Calculated properties

[HSE12] fluorite ZrO₂: theoretical band-gap energy = 5.55 eV; vs experiment: band gap 5.8 eV (cubic fluorite, indirect)
[HSE] CsLaPbF₆ (space group P31c), P3 order with 100% unlike pairs: theoretical band-gap energy = 6.79 eV
[r2SCAN-L] Ti₂Cu₂GeSiSb₂ (space group P4̄m2), on the lattice of Zr2Cu2GeSiSb2: theoretical band-gap energy = 0.00 eV
[WC] Zr2IrRu3 (space group R-3m), +1.5% biaxial strain in the (0001) plane, other dimensions held: theoretical band-gap energy = 0.00 eV
[r2SCANh] In₂Al₂STe₃ (space group P3m1): theoretical band-gap energy = 1.35 eV
[r2SCAN+rVV10] Ge2Sb4SeTe7 (space group Pm), +3.38% shear strain between [010] and [001]: theoretical band-gap energy = 0.29 eV
[r2SCAN+rVV10] BaSrCaRuO6 (space group F-43m) (remark: not the ground state): theoretical band-gap energy = 0.00 eV
[HSE] Hf₅Os₄Co (space group P4/mmm), -3% biaxial strain in the (001) plane: theoretical band-gap energy = 0.00 eV
[HSE06+D3] Te₂I (space group C2/m): theoretical band-gap energy = 0.97 eV; vs experiment: Te2I (phase not stated): band gap 0.69 eV (single crystal, thermal gap from conductivity, electrical conductivity vs temperature)
[r2SCANh] calcium ferrite-type CaAl₂O₄ (space group Pnma), +3% biaxial strain in the (001) plane, other dimensions held: theoretical band-gap energy = 6.52 eV
[HSE06+D3] C₈H₁₂S₄ (space group P1̄): theoretical band-gap energy = 2.80 eV
[GGA-PBEsol] Pd₂NiSi₄ (space group C2/m) (remark: doubtful: it relaxed to a cell whose proportions differ from the given one's by over 8%): theoretical band-gap energy = 0.00 eV
[HSE] Pd₇Cd (space group Fm3̄m), -1.2% biaxial strain in the (110) plane: theoretical band-gap energy = 0.00 eV
[HSE] ZrNiZnSi₂ (space group I4̄m2): theoretical band-gap energy = 0.00 eV
[HSEsol] NiAg5In4 (space group C2/m), +2.4% biaxial strain in the (001) plane, other dimensions held: theoretical band-gap energy = 0.00 eV
[TPSS] ScAgS₂O₈ (space group C2/m): theoretical band-gap energy = 3.25 eV
[PBE0-1/3] Cd₃ZnSSe₃ (space group P3m1), +0.75% uniaxial strain along [1-100]: theoretical band-gap energy = 2.78 eV
[MS0] BiSbO₄ (space group I4₁/amd), on the lattice of BiVO4: theoretical band-gap energy = 2.43 eV
[HSE] ZrSi₅Ge₆ (space group C222): theoretical band-gap energy = 0.89 eV
[BEEF-vdW] Ga₆AlAs₆Sb (space group R3m), -3% biaxial strain in the (11-20) plane (remark: doubtful: the gap is so narrow that the bands may be crossed or inverted): theoretical band-gap energy = 0.03 eV
[HSE] YPd₂Zn₃ (space group P6/mmm), on the lattice of YPd2Al3: theoretical band-gap energy = 0.00 eV
[r²SCAN] Ge₆SnSi₃C₆ (space group Pm): theoretical band-gap energy = 0.51 eV
[r2SCANh] K3BiAs6Se12 (space group P-3): theoretical band-gap energy = 2.31 eV
[r²SCAN] Rh3Co4Ni (space group Pmm2): theoretical band-gap energy = 0.00 eV
[PBEsol+DMFT] Fe3Al2 (space group Fdd2), -2.4% biaxial strain in the (010) plane: theoretical band-gap energy = 0.00 eV
[HSE] Cd2Sn2ZnSe5 (space group R3m): theoretical band-gap energy = 0.00 eV
[SCAN+rVV10] YPd5Al4 (space group P4/mmm): theoretical band-gap energy = 0.00 eV
[BLYP] CsInBiH (space group P3m1), -1% biaxial strain in the (0001) plane (remark: doubtful): theoretical band-gap energy = 0.00 eV
[r2SCAN+rVV10] Y₃RuSn₃Ge₂ (space group P6̄2m): theoretical band-gap energy = 0.00 eV
[GGA-PBEsol] Pd2Ge (space group I4/mmm): theoretical band-gap energy = 0.00 eV
[HSE] SnO (space group Pca2₁): theoretical band-gap energy = 2.36 eV; vs experiment: SnO (P4/nmm): band gap 0.7 eV
[OFR2] Li₂WF₆ (space group P3̄1c): theoretical band-gap energy = 0.00 eV